DFT results

compound  symmetry  theory  remark  highest-frequency Γ mode without LO–TO splitting [1/cm]  experiment
β-La2WO6  P212121  HSE06  without LO-TO splitting  899  -
ilmenite CdTiO3  -  r2SCANh  without LO-TO splitting  708  highest zone-centre phonon 694 cm⁻¹ (powder, Raman spectroscopy)
CuZn2GaTe4  I-42m  r2SCAN+rVV10  without LO-TO splitting  205  -
chalcopyrite MgSiAs2  I-42d  r2SCANh  without LO-TO splitting  400  -
Hf2ON2  P1  r2SCANh  without LO-TO splitting  808  -
Cd2MnSnO6  R3  r2SCAN  without LO-TO splitting  641  -
Ba3Hf2O7  I4/mmm  r2SCANh  without LO-TO splitting  682  -
SrLa2Mg3Sb2O12  P1  r2SCANh  without LO-TO splitting  731  -